GGA-PBE predicts that MoSiC2 (P-4m2, no. 115) has a lattice parameter along the a axis of 3.144 Å, a unit cell dimension c of 4.805 Å, a calculated density of 5.178 g/cm3 and an average nearest-neighbor distance of 1.949 Å.
GGA-PBE gives AlB2-type CaSi2 (P6/mmm) an average DOS within approximately ±0.2 eV of the Fermi level of 0.515 states/eV per atom and an average electron speed at the Fermi level of 6.583 10⁵ m/s.
PET-OMat-S (machine-learned potential) predicts that MnFePtNi9 (P3m1, no. 156) has a lowest optical phonon frequency at Γ (imaginary shown as negative) of 99.04 1/cm.
GGA-PBEsol gives α-CsCl (Pm-3m) (+0.75% biaxial strain in the (001) plane) a calculated density of 4.096 g/cm3, an average nearest-neighbor distance of 3.539 Å, a shortest Cl–neighbor distance in the first coordination shell of 3.539 Å, a maximum first-shell Cl–neighbour separation r_max of 3.539 Å and a strain component in the direction normal to (001) of -0.351 %. In experiments on unstrained CsCl (CsCl type, Pm-3m), the density is 3.99 g/cm³ (293 K, X-ray density).
r²SCAN predicts that CoAgCu (P3m1) (remark: not the ground state; doubtful: it includes the strain energy of another functional's geometry) has an enthalpy of formation of 0.29 eV atom⁻¹.
GGA-PBEsol gives SnSiO4 (Pmma) an average volume per atom of 22.7 A^3/atom.
LDA gives PtNi3Si4 (P4/mmm, no. 123) (at the lattice parameters of PtNi3Ge4) an average DOS within approximately ±0.2 eV of the Fermi level of 0.476 states/eV per atom.
PBE+D3(BJ) predicts that BeZnSeTe (Pmm2, no. 25) (ε_biax = +1.2% in the (100) plane) has a total (electronic + ionic) dielectric constant of 15.7.
r2SCAN+D3(BJ) predicts that AlB3As4 (Imm2, no. 44) has an average volume per atom of 20.2 A^3/atom.
GGA-PBE predicts that Zr2OsCu (P4/mmm) (+1.6% uniaxial strain along [110]) (remark: doubtful: the differences between the cells may be largely numerical noise or rounding) has an average DOS within approximately ±0.2 eV of the Fermi level of 0.811 states/eV per atom and an average electron speed at the Fermi level of 3.226 10⁵ m/s.
rev-vdW-DF2 predicts that Ge3Ga2Te6 (R3m, no. 160) (ε_biax = +1% in the (0001) plane) has a lattice parameter along the a axis of 4.153 Å, a unit cell dimension c of 60.74 Å, a calculated density of 6.165 g/cm3, an average nearest-neighbor distance of 2.831 Å, a shortest Te–neighbor distance in the first coordination shell of 2.810 Å and a maximum first-shell Te–neighbour separation r_max of 2.990 Å.
GGA-PBEsol gives ordered Ga0.5Al0.5N (P3m1, no. 156) an effective mass of electrons of 0.23 m_e.
PW91 gives 2H-SiC (P6_3mc, no. 186) (at 5 gigapascals) a calculated minimum direct band gap of 4.014 eV. Experimentally, SiC (3C, F-43m) at ambient pressure has a smallest direct gap of 6.0 eV (298 K).
PET-OMat-S (machine-learned potential) predicts that La2ScFeO6 (R-3, no. 148) (at 20 gigapascals) has an average volume per atom of 11.3 A^3/atom.
GGA-PBEsol predicts that ordered Hf0.5Ti0.5O2 (P2_1/c, no. 14) (-1% [100] uniaxial strain) has a lowest optical phonon frequency at Γ (imaginary shown as negative) of -148.7 1/cm.
r²SCAN gives a sheet of HfS3 (isotropic in-plane strain of +0.8%) a strain energy Es of 1.115 meV atom⁻¹ and a mean normal membrane stress (tension positive) of 1.087 N/m.
rev-vdW-DF2 predicts that W2Mo2Se7Te (P3m1, no. 156) has a calculated VBM–CBM gap of 0.67 eV.
PBE+D3(BJ) gives NaH4BO4 (P2_1/c, no. 14) (at 0.5 gigapascals) a calculated VBM–CBM gap of 5.19 eV.
GGA-PBEsol gives L11 CoPt (R-3m, no. 166) (-3% [0001] uniaxial strain) an average DOS within approximately ±0.2 eV of the Fermi level of 1.083 states/eV per atom, an average electron speed at the Fermi level of 3.823 10⁵ m/s, a spin polarisation of the electronic states near the Fermi level of -64.08 %, a max. atomic spin moment ms of 1.823 μB and a uniaxial tensile stress (negative in compression) of -11.82 GPa. As measured, CoPt (P4/mmm) has an ordered moment of 1.7 μB (for Co, on a powder).
r2SCAN+D4 gives Li2Be2CS (P4mm) a direction-averaged hole mass mh (harmonic mean) of 0.783 m_e.
PBE+D3(BJ) predicts that Bi3Se4 (R-3m, no. 166) (-0.8% [11-20] uniaxial strain) has a unit cell dimension c of 36.74 Å, a calculated density of 7.898 g/cm3, an average nearest-neighbor distance of 2.910 Å, a shortest Bi–neighbor distance in the first coordination shell of 2.863 Å, a maximum first-shell Bi–neighbour separation r_max of 3.149 Å and an average Poisson strain of 0.417 %. Experimentally, unstrained Bi3Se4 (R-3m) has a = 4.22, c = 40.4 Å (diffraction).
LDA gives SbScS3 (R3c, no. 161) (at 0.5 gigapascals) a calculated VBM–CBM gap of 1.23 eV.
PET-OMat-S (machine-learned potential) predicts that CoNiSi4 (P4/mmm, no. 123) (-1% [001] uniaxial strain) has a strain energy Es of 0.347 meV atom⁻¹ and a uniaxial tensile stress (negative in compression) of -0.891 GPa.
GGA-PBE gives SrHg2Si2 (Imm2, no. 44) a lattice parameter along the a axis of 4.062 Å, a b-axis length of 5.231 Å, a unit cell dimension c of 11.26 Å, a calculated density of 7.568 g/cm3, an average nearest-neighbor distance of 2.714 Å and a shortest Si–neighbor distance in the first coordination shell of 2.452 Å.
r²SCAN predicts that Y2VPO8 (I-4m2) has an average volume per atom of 12.7 A^3/atom.
HSE06@PBE predicts that LiAgF2 (P4/mmm, no. 123) has a calculated VBM–CBM gap of 2.14 eV.
GGA-PBE predicts that TiSi2C3 (P3m1) (+1% uniaxial strain along [0001]) has a lattice parameter along the a axis of 3.160 Å, a unit cell dimension c of 15.89 Å, a calculated density of 3.385 g/cm3, an average nearest-neighbor distance of 1.932 Å, a shortest C–neighbor distance in the first coordination shell of 1.882 Å and a maximum first-shell C–neighbour separation r_max of 2.110 Å.
GGA-PBE gives ordered AlAs0.5P0.5 (P-4m2, no. 115) (-1.5% [110] uniaxial strain) a lattice parameter along the a axis of 3.952 Å, a unit cell dimension c of 5.644 Å, a calculated density of 3.012 g/cm3, an average nearest-neighbor distance of 2.414 Å, a shortest Al–neighbor distance in the first coordination shell of 2.399 Å and a maximum first-shell Al–neighbour separation r_max of 2.458 Å.
GGA-PBEsol predicts that a sheet of HfTe2 has a work function φ of 4.75 eV.
GGA-PBEsol gives Ti3Bi (P6_3/mmc, no. 194) an average DOS within approximately ±0.2 eV of the Fermi level of 1.503 states/eV per atom.
GGA-PBE predicts that Li4Au2GaPb (R3m) has a lattice parameter along the a axis of 4.549 Å, a unit cell dimension c of 22.84 Å, a calculated density of 8.502 g/cm3 and an average nearest-neighbor distance of 2.695 Å.
LDA predicts that AlVRe2 (F-43m, no. 216) (+3% [001] uniaxial strain) has an average volume per atom of 13.8 A^3/atom.